Computed values

formula  symmetry  case  experiment  functional  remark  result
Ba2GdInSe5  Cmc2_1  -  a = 4.269, b = 18.79, c = 13.269 Å (153 K, diffraction, on the paper's own axes)  vdW-DF2  -  length of lattice vector a 4.427 Å; length of lattice vector b 19.655 Å; c-axis length 13.777 Å
alpha-elemental tin  Fd-3m  -  bulk modulus 43 GPa (diamond cubic (alpha))  vdW-DF3-opt2  -  bulk elastic modulus 38 GPa
Ba3Zr2S7  P4_2/mnm  on the r2SCAN+rVV10 structure  band gap 1.28 eV (single crystal, 295 K, photoluminescence peak)  r2SCANh  -  calculated minimum direct energy gap 1.71 eV
yttrium vanadate  I4_1/amd  -  highest zone-centre phonon 892 cm⁻¹ (Raman scattering)  r2SCAN+D3  without LO-TO splitting  ω_max(Γ) 921 cm⁻¹
beta-iron monoboride  Pnma  -  volume 8.23 Å³/atom (300 K, diffraction)  PBE+D3  -  volume per atom 7.8 A^3/atom
B2 RhGa  Pm-3m  -  formation enthalpy -146.4 kJ/mol, or -0.7587 eV/atom (powder, high-temperature direct synthesis calorimetry)  B3LYP  -  ΔHf -0.78 eV/atom
rock salt europium monoselenide  -  -  zone-centre TO phonon 134 cm⁻¹ (cubic, 2 K, IR measurement)  BLYP  without LO-TO splitting  ω_max(Γ) 114 cm⁻¹
hcp zinc metal  P6_3/mmc  -  a = 2.665, c = 4.947 Å (hcp, 298 K)  optB86b-vdW  -  length of lattice vector a 2.609 Å; c-axis length 5.026 Å
Heusler Co2TiSn  Fm-3m  -  formation enthalpy -154 kJ/mol (powder, 298 K, high-temperature direct synthesis calorimetry)  RPBE  -  ΔHf -0.34 eV/atom
ilmenite FeTiO3  R-3  -  volume 10.53 Å³/atom (diffraction)  PBE  -  volume per atom 10.5 A^3/atom
rutile tin(IV) oxide  -  -  refractive index 2.006 (rutile), size of the birefringence 0.096 (cassiterite (tetragonal))  r²SCAN  of the electrons alone, at long wavelengths  RI 2.03; refractive index anisotropy (Δn) 0.0857
rock salt sodium iodide  -  -  C44 7.4 GPa (295 K)  PBE  -  C33 29.6 GPa; C44 7.0 GPa; C66 7.0 GPa
C15 ZrFe2  -  -  a = 7.074 Å  HSEsol  -  length of lattice vector a 7.141 Å
CrP4  C2/c  -  -  BEEF-vdW  -  Cr spin moment 0.58 μ_B
RbPSe6  Pca2_1  on the r2SCAN+rVV10 structure  -  HISS  -  calculated band-gap energy 3.01 eV
Sr2SnS3F2  Pnma  on the r2SCAN structure  Sr2SnS3F2 (orthorhombic): band gap 3.06 eV  DD-RSH-CAM with spin-orbit coupling  -  calculated band-gap energy 4.12 eV
lithium metagermanate  Cmc2_1  -  a = 9.634, b = 5.481, c = 4.843 Å (diffraction, on the paper's own axes)  BEEF-vdW  -  length of lattice vector a 9.692 Å; length of lattice vector b 5.535 Å; c-axis length 4.956 Å
HfPtSn  F-43m  -  -  MS2  -  calculated minimum direct energy gap 1.90 eV
matlockite-type BaClF  P4/nmm  -  -  PBE0  -  calculated band-gap energy 7.59 eV
marcasite-type OsP2  Pnnm  -  band gap 1.2 eV (powder, 300 K, optical reflectance)  vdW-DF2  -  calculated band-gap energy 0.60 eV
BeAl2O4  Pnma  -  band gap 9.0 eV (approximate value)  PBE  -  calculated band-gap energy 6.12 eV
hcp dysprosium  P6_3/mmc  -  ordered moment 9.5 μB (hexagonal, for Dy, neutron diffraction)  r²SCAN  4f moments left out  Dy spin moment 0.35 μ_B
Ba3NiSb2O9  P6_3mc  -  -  r2SCAN+U  -  Ni spin moment 1.68 μ_B
cubic yttrium sesquioxide  -  -  shear modulus 66.3 GPa (single crystal, 295 K, Brillouin spectroscopy), Young's modulus 173 GPa (cubic), Poisson's ratio 0.3 (cubic, 293 to 1273 K), C11 224 GPa (cubic), C12 101 GPa (cubic, single crystal, 298 K)  BEEF-vdW  -  polycrystalline shear modulus G 60.7 GPa; polycrystalline Young's modulus E 158 GPa; isotropic Poisson ratio ν 0.303; C11 203 GPa; C12 99.2 GPa; C13 99.2 GPa
orthorhombic lead hafnium oxide  Pbam  -  -  revPBE  -  ion-clamped dielectric constant 5.90
B2 TiCo  -  -  -  r2SCANh  -  magnetic moment per atom 0.44 μ_B/atom
rock salt rubidium iodide  -  -  formation enthalpy -333.9 kJ/mol (B1, 298.15 K)  LDA  -  ΔHf -1.50 eV/atom
gamma-Ge3N4  Fd-3m  -  -  PBEsol  -  calculated minimum direct energy gap 2.14 eV
EuIG garnet  -  -  -  PBE+D3  -  ΔHf -2.00 eV/atom
monoclinic cadmium metasilicate  -  -  formation enthalpy -1189 kJ/mol (monoclinic, 298 K)  HSE06+D3  -  ΔHf -2.26 eV/atom
D03 trimanganese silicide  -  -  -  BLYP  -  magnetic moment per atom 0.25 μ_B/atom
CsMnBr3  P63/mmc  -  -  BLYP  -  ΔHf -1.30 eV/atom